Simulation summary

With DFT-PBEsol, we obtain for InGa3N3As [Cm, No. 8] (under biaxial strain of +2% in the (010) plane) a volume per atom of 15.0 Å^3/atom. With MS0, we obtain for CaCdZnS3 [Cm, No. 8] a volume per atom of 25.3 Å^3/atom. Calculations on Sr4Zr3PbO12 [Im-3m, No. 229] with MACE-MPA-0 (machine-learned potential) yield a longitudinal sound speed in the polycrystalline material of 6.598 km/s, a transverse acoustic velocity v_T in polycrystalline form of 3.707 km/s and a Debye temperature from elastic constants of 497.9 K. With DFT-PBEsol, we obtain for LiSbSe2 [R-3m, No. 166] a minimum optical phonon frequency ω_min at the Γ point (imaginary modes negative) of 62.57 cm-1. With hybrid DFT (HSE06), we obtain for CdHgZn2Se4 [P3m1] (at 2 GPa) a theoretical lowest direct bandgap of 1.140 eV. Calculations on Ag3TaSSe3 [R3m, No. 160] with r2SCAN+D3(BJ)-ATM yield an E_f of -0.49 eV per atom. Calculations on TaMo3 [P4/nmm, No. 129] with DFT (r2SCAN) yield an e-ph resistivity at 300 K (I ∥ ab) of 4.431 uOhm cm, a phonon-induced electrical resistivity in the c direction at 300 K of 5.280 uOhm cm, an electron-phonon coupling strength λ of 0.199 and an electron mean free path λ (300 K) of 23.32 nm. With vdW-DF-C09, we obtain for HfCuAg [I4mm, No. 107] (in the HfAuAg lattice) an average DOS within approximately ±0.2 eV of the Fermi level of 0.590 states/eV per atom and an average electron speed at the Fermi level of 2.484 10⁵ m/s. With DFT (LDA), we obtain for Rb2Zn2OSe2 [C2/m, No. 12] (-2% [100] uniaxial strain) a total energy per atom referenced to zero strain of 2.610 meV atom⁻¹ and a σ (uniaxial, tension positive) of -1.872 GPa. Calculations on KCO3 [R-3c, No. 167] with DFT (LDA) yield a volume per atom of 15.5 Å^3/atom. In the lab, KCO3 (P21/c) shows a volume of 15.44 Å³/atom (diffraction). Calculations on Y2NBi [P4/nmm, No. 129] with DFT (r2SCAN) (remark: without LO-TO splitting) yield a maximum zone-center phonon frequency (no LO-TO splitting) of 505 cm-1. With vdW-DF-cx, we obtain for RuPt [P4/mmm] (remark: without LO-TO splitting) a maximum zone-center phonon frequency (no LO-TO splitting) of 212 cm-1. Calculations on RbB3S5 [P1, No. 1] with DFT (r2SCAN) yield a volume per atom of 22.1 Å^3/atom. With hybrid DFT (HSE06), we obtain for IrRh7 [Fm-3m] (remark: without LO-TO splitting) a maximum zone-center phonon frequency (no LO-TO splitting) of 244 cm-1. With PBEsol+DMFT, we obtain for FeNi2MgN [P4/mmm, No. 123] a theoretical energy gap of 0.00 eV. With rVV10, we obtain for TiNb3S8 [C2/m, No. 12] an E_f of -1.22 eV per atom.